Simulation summary

[r²SCAN] β-Si3N4, -2% uniaxial strain along [1-100]: V/N = 10 Å^3/atom [measured: unstrained Si3N4 (P63/m): volume 10.39 Å³/atom (150 K, diffraction)]
[PBE+D3(BJ)] GaBP2 [P3m1], +1.6% biaxial strain in the (0001) plane: V/N = 16 Å^3/atom
[LDA] TiVSiGe [Pm], +0.8% biaxial strain in the (010) plane: V/N = 14 Å^3/atom
[HSEsol] SnZr2SiO8 [Cmm2]: theoretical minimum direct band gap = 4.464 eV
[PBE+U] TiSiO4 [C2] (remark: doubtful): conduction-band effective mass = 8.49 mₑ
[PET-MAD-S 1.6 (machine-learned potential)] Sn3Ge3N8 [R3]: bulk modulus = 149 GPa
[MACE-MPA-0+D3(BJ) (machine-learned potential)] WMo3S8 [Pmm2]: ΔE_f = -1.0 eV/atom
[LDA] HfW [Pm-3m], +2.4% biaxial strain in the (110) plane (remark: without LO-TO splitting): highest Γ-point phonon frequency = 164 cm^-1
[GGA-PBEsol] LiScCo4Se8 [F-43m]: D_calc = 5.782 g cm⁻³, mean nearest-neighbour distance = 2.389 Å, unit-cell edge length a = 10.18 Å, average of the 4 shortest interatomic distances from the Sc site = 2.515 Å
[PBE+D3(BJ)] W4S7Se [Pm], -1.6% biaxial strain in the (001) plane: theoretical minimum direct band gap = 1.244 eV
[HSE06@PBE] Li6ZnO4 [P4_2/nmc], +1.5% biaxial strain in the (001) plane, other dimensions held: theoretical energy band gap = 5.1 eV
[GGA-PBEsol] 10H-SiC [P3m1], +3.6% biaxial strain in the (0001) plane: theoretical energy band gap = 1.7 eV [measured: unstrained SiC (α (mainly 6H), P63mc): band gap 2.86 eV (298 K)]